Calculated properties

1. NbVZn$_{4}$Ga$_{2}$ [P4/mmm]: DFT (r2SCAN) formation energy -0.24 eV/atom
2. L12 LaSn3 [Pm-3m]: r2SCAN+rVV10 formation energy -0.61 eV/atom; vs experimental value: formation enthalpy -243 kJ/mol (give or take 0.021, by direct calorimetry)
3. ScPtAs [F$\bar{4}$3m]: DFT (r2SCAN) formation energy -1.25 eV/atom
4. Cs$_{3}$CuO$_{3}$ [Pbca]: r2SCAN+U formation energy -1.15 eV/atom
5. Li5Sc4TiIr4TlSn5 [I-4]: r2SCANh formation energy -0.75 eV/atom
6. PdSe [P42/m]: hybrid DFT (HSE06) formation energy -0.50 eV/atom
7. CuAsTeSe [P21/m]: r2SCAN+rVV10 formation energy -0.10 eV/atom
8. ZnIn$_{2}$As$_{2}$Br$_{2}$ [Pmn2$_{1}$]: DFT (r2SCAN) formation energy -0.57 eV/atom